1. NbPt3 [Pmmn], -0.5% biaxial strain in the (001) plane: r2SCAN density of states within about 0.2 eV of the Fermi level 0.560 states/eV per atom, energy relative to the unstrained cell 1.177 meV/atom, mean in-plane stress, positive in tension -2.298 GPa
2. C26H26S2 [P-1]: r²SCAN+rVV10 hole mass (harmonic mean over directions) 2.037 m_e
3. NiSe2 [P-3m1]: r²SCAN+rVV10 volume 18.0 Å³/atom; vs lab value: NiSe2 (Pa-3): volume 17.65 Å³/atom (diffraction)
4. Ga5Fe2Ba [Immm]: SevenNet-l3i5 (machine-learned potential) (remark: doubtful: it relaxed to a cell whose proportions differ from the given one's by over 8%) volume 19.6 Å³/atom
5. HfV3CN3 [P4/mmm]: PET-OMat-S (machine-learned potential) formation energy -0.98 eV/atom
6. SrV2MoO8 [C2/m], -2.25% biaxial strain in the (010) plane, other dimensions held: HSE06 largest spin moment on one atom 1.499 μB
7. HfGa2MgO6 [R3]: HLE17 (remark: doubtful) hole mass (harmonic mean over directions) 2.551 m_e
8. Kr [Im-3m]: r²SCAN+D3(BJ) volume 47.4 Å³/atom
9. BaSiH6 [Fm-3m]: PBEsol formation energy -0.10 eV/atom
10. Sb2Se2Te [R-3m], -2% uniaxial strain along [0001]: B3LYP+SOC calculated smallest direct gap 0.855 eV
11. K2CdSi [Cmcm]: PBEsol lowest optical phonon at the zone centre (negative if imaginary) 55.55 cm⁻¹
12. MoMnIrGe [F-43m], +1% uniaxial strain along [001]: r2SCAN (remark: doubtful) uniaxial stress, positive in tension 2.002 GPa
13. alpha-PbO2-type SnO2 [Pbcn], -1.5% biaxial strain in the (100) plane: PBEsol hole mass (harmonic mean over directions) 1.390 m_e, median energy of the optical transitions 8.375 eV, energy relative to the unstrained cell 3.863 meV/atom, mean in-plane stress, positive in tension -3.268 GPa
14. HfGd2N2S2 [I4/mmm]: PBEsol net magnetic moment 2.00 μB/atom
15. NiZnAs [F-43m]: PBEsol+DMFT largest lasting moment of a d shell in the paramagnet 0.049 μB, largest instantaneous moment of a d shell 0.945 μB, mass enhancement of the quasiparticles 1.168
16. C2H6Cl2SO [P21], at 4 GPa: rVV10 lowest optical phonon at the zone centre (negative if imaginary) 55.14 cm⁻¹
17. SrMgGa4 [P-6m2]: r2SCAN lattice constant a 4.388 Å, lattice constant c 7.611 Å, density 5.114 g/cm³, mean distance to the nearest neighbour 2.734 Å
18. CCl3F [Pnma], at 6 GPa: GLLB-SC calculated smallest direct gap 7.480 eV
19. AgCuY2Se4 [Pm], -1.2% biaxial strain in the (001) plane: MACE-MPA-0 (machine-learned potential) volume 25.0 Å³/atom
20. PdNiPt8La2 [P6_3/mmc]: MACE-MPA-0 (machine-learned potential) shear modulus (Hill average) 63.65 GPa, Young's modulus (Hill average) 170.1 GPa, highest zone-centre vibration of the computed cell 249.4 cm⁻¹, energy relative to the P-6m2 order -0.320 meV/atom, Poisson's ratio (Hill average) 0.336, longitudinal speed of sound in a polycrystal 4.165 km/s
21. Al2CoFe [P4/mmm]: PBEsol+DMFT largest lasting moment of a d shell in the paramagnet 0.442 μB, largest instantaneous moment of a d shell 1.659 μB, mass enhancement of the quasiparticles 1.571
22. MnCdOS [Pmmn], spins parallel: r2SCAN net magnetic moment 1.14 μB/atom
23. Ir2FeCr [Pmmm], +3% biaxial strain in the (001) plane: r2SCAN (remark: doubtful) volume 14.2 Å³/atom
24. rhombohedral graphite (C) [R-3m], +1% uniaxial strain along [11-20], other dimensions held: rev-vdW-DF2 reflectance at 589 nm 28.22 %, refractive index at 589 nm 2.578, extinction coefficient at 589 nm 1.250, refractive index at 193 nm 0.961, extinction coefficient at 193 nm 0.400; vs lab value: unstrained C (diamond, Fd-3m): refractive index 2.42 (average index)